Simulation summary

crystal  space group  system  theory  remark  result  lab value
Pd3In  Pm-3m  -1.6% uniaxial strain along [110]  r2SCAN meta-GGA  -  frequency of the lowest Γ-point optical mode (negative values denote imaginary frequencies) 115.8 1/cm  -
BaSSe2  P-42_1m  -1% [100] uniaxial strain  DFT (PBEsol)  -  frequency of the lowest Γ-point optical mode (negative values denote imaginary frequencies) 63.42 1/cm  -
AgAlTe2  Pmn21  -1.6% biaxial strain in the (100) plane  DFT (PBEsol)  -  frequency of the lowest Γ-point optical mode (negative values denote imaginary frequencies) 20.27 1/cm  -
CrB-type niobium monoboride  -  [001]–[010] shear strain: +3%  r2SCAN meta-GGA  -  frequency of the lowest Γ-point optical mode (negative values denote imaginary frequencies) 221.3 1/cm  -
AuInZr  P6_3mc  -  r2SCAN meta-GGA  -  frequency of the lowest Γ-point optical mode (negative values denote imaginary frequencies) 65.04 1/cm  -
IrPt  Pmma  fixed CoPt cell  HSE06 hybrid DFT  -  frequency of the lowest Γ-point optical mode (negative values denote imaginary frequencies) 80.29 1/cm  -
Al2BaO9Sr2Zr  P-3m1  -  DFT (PBEsol)  -  frequency of the lowest Γ-point optical mode (negative values denote imaginary frequencies) 103.2 1/cm  -
ZrMoN  P4/nmm  at 16 GPa  DFT (PBEsol)  -  frequency of the lowest Γ-point optical mode (negative values denote imaginary frequencies) 141.1 1/cm  -
AgNNi3  Pm-3m  (001)-plane biaxial strain: +3%  DFT (PBEsol)  -  frequency of the lowest Γ-point optical mode (negative values denote imaginary frequencies) 135.1 1/cm  -
PdSn  P63/mmc  -  BLYP  -  frequency of the lowest Γ-point optical mode (negative values denote imaginary frequencies) 85.09 1/cm  -
Br2ClI  C2/m  -  r²SCAN+D3(BJ)  doubtful: it relaxed to a cell whose proportions differ from the given one's by over 8%  frequency of the lowest Γ-point optical mode (negative values denote imaginary frequencies) 32.62 1/cm  -
wurtzite BeO  P63mc  -1.5% uniaxial strain along [0001]  DFT (PBEsol)  -  frequency of the lowest Γ-point optical mode (negative values denote imaginary frequencies) 327.8 1/cm; mean phonon thermal conductivity κph at a temperature of 300 K 381.7 W m-1 K-1; lattice thermal conductivity perpendicular to the c axis at 300 K 377.4 W m-1 K-1; κL along the c axis at 300 K 390.3 W m-1 K-1; directionally averaged lattice thermal conductivity at 300 K without isotope scattering 389.4 W m-1 K-1  unstrained BeO (P63mc): thermal conductivity 2.1 W/(cm K) (ceramic, 98% BeO), thermal conductivity 370 W/(m K) (300 K); unstrained BeO (bromellite, P63mc): thermal conductivity 370 W/(m K) (in the basal plane)
In3NP2  Imm2  -  r2SCAN meta-GGA  -  frequency of the lowest Γ-point optical mode (negative values denote imaginary frequencies) 70.35 1/cm  -
Ge2NiRuSr  I-4m2  (001)-plane biaxial strain: +3%  DFT (PBEsol)  -  frequency of the lowest Γ-point optical mode (negative values denote imaginary frequencies) 126.0 1/cm  -
Ag4Cl5Na  I4/mmm  +1.5% [001] uniaxial strain  PET-MAD-S 1.6+D3(BJ) (machine-learned potential)  -  frequency of the lowest Γ-point optical mode (negative values denote imaginary frequencies) 14.31 1/cm  -
RbK4CuO2Se  P4/mmm  -  DFT (PBEsol)  -  frequency of the lowest Γ-point optical mode (negative values denote imaginary frequencies) 56.24 1/cm  -